How well do first-principles methods describe C4H12Cu3N20 (P-1)?

### Volume
| source | value | notes |
|---|---|---|
| r²SCAN+rVV10 | 10.22 Å³/atom | calculated |
| expt. | 11.03 Å³/atom | 298 K, diffraction |
| expt. | 11.12 Å³/atom | 296 K, diffraction |